Computed values

crystal & space group & system & theory & remark & result & measured \\
\hline
SrFeC & No. 14 & - & r2SCAN meta-GGA & - & net spin moment 0.00 μ_B/atom & - \\
FeB3 & C2/m & - & r2SCAN meta-GGA & - & bulk modulus K 211 GPa & - \\
NiGa(210) & No. 198 & ISPIN = 1 & DFT (PBEsol) & - & WF 4.65 eV & - \\
SrPd₂Ge₄ & No. 12 & - & r2SCAN meta-GGA & - & D_calc 6.86 g cm⁻³; atomisation energy per atom 4.05 eV/atom; density of states at the Fermi energy 0.452 per eV per atom & - \\
LaY₂Ti₄N₈ & No. 139 & - & r2SCAN meta-GGA & - & formation energy per atom -1.68 eV/atom & - \\
BaPbSn & No. 164 & - & r2SCAN+rVV10 & - & formation energy per atom -0.67 eV/atom & - \\
Ir₂MoO₇ & No. 131 & - & r2SCAN+rVV10 & - & formation energy per atom -1.18 eV/atom & - \\
LaWO₅ & No. 2 & - & r2SCAN+rVV10 & - & calculated VBM–CBM gap 3.09 eV & - \\
Ga₃S₄ & No. 44 & - & r2SCAN+rVV10 & - & net spin moment 0.00 μ_B/atom & - \\
Mn₂Ga₂Sn₃Si₂ & No. 139 & - & r2SCAN meta-GGA & - & volume 18.0 Å³ per atom & - \\
Gd2NbO5 & P4mm & - & r2SCAN meta-GGA & - & net spin moment 0.00 μ_B/atom & - \\
Mn3CoGe & P213 & - & r2SCAN meta-GGA & the magnetic order is undecided & net spin moment 1.26 μ_B/atom & - \\
SrNb₂O₅ & No. 10 & - & r2SCAN meta-GGA & - & volume 13.2 Å³ per atom & - \\
V₇O₈ & No. 121 & - & r2SCAN meta-GGA & - & net spin moment 0.00 μ_B/atom & - \\
CoHf₂O₅ & No. 63 & - & r2SCAN+U & - & maximum local magnetic moment 2.57 μB; spontaneous magnetization 0.00 T; lowest energy among non-FM spin configurations, referenced to FM -8 meV per magnetic atom & - \\
BiMoSbSe5 & Pbam & - & r2SCAN+rVV10 & - & D_calc 6.58 g cm⁻³; decomposition energy (negative if stable) 180 meV/atom; atomisation energy per atom 3.44 eV/atom; density of states at the Fermi energy 0.23 per eV per atom & - \\
Cu₂Hg₂SiSe₅ & No. 5 & - & r2SCAN+rVV10 & - & D_calc 6.73 g cm⁻³; decomposition energy (negative if stable) 17 meV/atom; atomisation energy per atom 3.11 eV/atom; density of states at the Fermi energy 0.00 per eV per atom & - \\
CsRuClO6 & P-1 & - & r2SCAN meta-GGA & - & D_calc 3.52 g cm⁻³; decomposition energy (negative if stable) 52 meV/atom; atomisation energy per atom 3.67 eV/atom; density of states at the Fermi energy 0.30 per eV per atom & - \\
SrCO3 & Cmcm & - & r2SCAN meta-GGA & - & volume 17.1 Å³ per atom & SrCO3 (Pnma): volume = 12.76 Å³/atom (diffraction) \\
Li₂Fe₃N₃ & No. 8 & - & r2SCAN meta-GGA & - & volume 9.9 Å³ per atom & - \\
SrAg₅Bi₃ & No. 147 & - & r2SCAN meta-GGA & - & volume 26.6 Å³ per atom & - \\
Fe₇B₃ & No. 186 & - & r2SCAN meta-GGA & - & maximum local magnetic moment 2.52 μB; spontaneous magnetization 1.97 T; magnitude of the spin polarization at the Fermi level 13 %; lowest energy among non-FM spin configurations, referenced to FM 149 meV per magnetic atom & - \\
HoTi2Al & I4/mmm & - & r2SCAN meta-GGA & - & formation energy per atom -0.21 eV/atom & - \\
NaOsSiO₅ & No. 15 & - & HSE06 hybrid DFT & - & formation energy per atom -1.90 eV/atom & - \\
SrPbLaFeO₆ & No. 4 & - & r2SCAN+U & - & formation energy per atom -2.40 eV/atom & - \\
Ga₈As₇N(110) & No. 216 & - & r2SCAN meta-GGA & - & surface energy per unit area 0.58 J/m² & - \\
NiInGaO₄ & No. 91 & - & r2SCAN+U & - & formation energy per atom -1.81 eV/atom & - \\
IrSbTe & P213 & - & r2SCAN+rVV10 & - & calculated direct band gap 1.28 eV & - \\
BaCaCl₄F₁₆ & No. 82 & - & r2SCAN+rVV10 & - & formation energy per atom -1.68 eV/atom & - \\
InTiIrO₅ & No. 2 & - & r2SCAN+U & - & formation energy per atom -1.97 eV/atom & - \\
Mn4Fe5 & P21/m & - & r2SCAN meta-GGA & - & formation energy per atom 0.08 eV/atom & - \\
Ba4Mo2ReO12 & R-3m & - & r2SCAN+U & - & net spin moment 0.00 μ_B/atom & - \\